Q: What does DFT-PBEsol give for monoclinic TiNi(001) surface (d_slab = 13.9 Å)?
A: The WF is 3.96 eV.

Task: estimate the hybrid DFT (HSE06) result for CoAgCs₂I₄Cl₂ (C2/m).
Answer: mean nearest-neighbour distance of Cl 2.264 Å and mean nearest-neighbour distance of I 2.652 Å

Task: estimate the DFT (r2SCAN) result for Sc₃In₃Ga₂N₈ (scandium indium gallium nitride) (Cm).
Answer: unit-cell parameter a 9.963 Å, lattice parameter b 4.541 Å and lattice parameter c 9.152 Å

Task: estimate the MACE-MPA-0 (machine-learned potential) result for the Nb-Mo-Ni compound Nb₂MoNi (P4/mmm).
Answer: K_0 187 GPa

Q: What does MACE-MPA-0 (machine-learned potential) give for an As_N center in Ti₆CN₂ (P4₂/mnm) (on 1 of 8 sublattice sites)?
A: The substitution energy is 4.32 eV.

Task: estimate the hybrid DFT (HSE06) result for a Te_P center (site 1 of 2) in In₂NP (P3m1) (on 1 of 8 sublattice sites) (remark: doubtful: it includes the strain energy of another functional's geometry).
Answer: substitution energy 0.44 eV

Task: estimate the Stillinger-Weber (force field) result for HgCd₂SeTe₂ (Cmc2₁).
Answer: K_0 45 GPa

Task: estimate the DFT-PBEsol result for AlAgSiTe₂Se₂ (C2).
Answer: directional harmonic mean hole mass ⟨1/m_h*⟩⁻¹ 0.274 m_0, VRH shear modulus G 19.15 GPa, VRH Young's modulus 48.73 GPa, highest Gamma-point phonon wavenumber of the calculated cell 382.3 cm^-1, ΔH_mix relative to AgAlSiTe₄ (I4̄) and AgAlSiSe₄ (I4̄) 12.78 meV per atom and Hill-averaged Poisson ratio 0.273

Q: What does PET-MAD-S 1.6 (machine-learned potential) give for K4HfTi3S8 (R-3m)?
A: The K_0 is 60 GPa.

Q: What does r²SCAN+rVV10 give for gamma-GeSe (P6₃mc)?
A: The unit-cell parameter a is 3.751 Å and the lattice parameter c is 15.58 Å.
In experiments on GeSe (P63mc), a = 3.73 Å (nanostructure, electron diffraction and STEM).

Q: What does DFT (r2SCAN) give for a neutral v_In center (site 1 of 2) in In₂GaAl₃Sb₆ (indium gallium aluminum antimonide) (P3m1) (36-atom supercell, referenced to the pure elements) (remark: doubtful)?
A: The energy of formation is 2.34 eV.

Task: estimate the GAM result for a (001)-oriented surface of Mn-Pd compound MnPd₁₀ (C2/m) (d_slab = 11.8 Å) (remark: doubtful).
Answer: WF 4.62 eV

Q: What does DFT (LDA) give for Hg₃STe₂(010) surface (Imm2) (d_slab = 20.1 Å) (remark: doubtful: the k-points may have missed a band edge, or a crossing of bands)?
A: The conduction band minimum below the vacuum level is 5.14 eV.

Q: What does DFT (LDA) give for a Hf_Sc center in MgScCrS₄ (magnesium scandium chromium sulfide) (Imma) (on 1 of 4 sublattice sites) (remark: doubtful: the moment doesn't fit the electron count, so bands are partly filled on this k-mesh)?
A: The net spin magnetisation per cell is 12.56 Bohr magnetons and the highest spin moment of any atom is 2.959 Bohr magnetons.

Q: What does HSEsol give for WTaS₃Se (Cm)?
A: The calculated electronic band gap is 0.00 eV.

Q: What does DFT-PBEsol give for Fe2Ni (Pnma)?
A: The V/N is 10.8 Å³ per atom.

Q: What does LAK give for an atomically thin sheet of LiH₂N?
A: The E_vac − E_VBM is 4.74 eV.

Q: What does DFT-PBEsol give for Mo substituting for In in L12 Pt3In (Pm-3m) (1 in 8)?
A: The near-Fermi-level density of states (DOS, window half-width ≈ 0.4 eV) is 0.587 states/eV per atom.

Q: What does hybrid DFT (HSE06) give for WB2 (R-3m)?
A: The calculated electronic band gap is 0.00 eV.
Experimentally, WB2 (P63/mmc) has a band gap of 0 eV (metallic, no gap).

Q: What does DFT-PBEsol give for W3Mo3Al2 (Pmm2)?
A: The calculated electronic band gap is 0.00 eV.

Task: estimate the LDA (VWN) result for a (110)-oriented surface of Hf-Pd-Au compound HfPd₂Au (P4/mmm) (d_slab = 12.1 Å) (remark: doubtful: it includes the strain energy of another functional's geometry).
Answer: surface energy per unit area 1.61 J/m2

Task: estimate the DFT (r2SCAN) result for a (101̄0)-oriented surface of Sc₃MnAl₃Si₂ (scandium manganese aluminum silicide) (P6̄2m) (d_slab = 11.4 Å) (remark: not the ground state).
Answer: near-Fermi-level density of states (DOS, window half-width ≈ 0.2 eV) 0.482 states/eV per atom, spin polarization near E_F -51.63 % and highest spin moment of any atom 2.975 Bohr magnetons

Task: estimate the hybrid DFT (HSE06) result for SnCdP₂ chalcopyrite.
Answer: calculated electronic band gap 1.21 eV
In experiments on SnCdP2 (I-42d), the band gap is 1.2 eV.

Q: What does DFT-PBEsol give for the (010) surface of Pb3CdSeTe3 (Amm2) (22.0 Å film)?
A: The E_vac − E_VBM is 4.57 eV.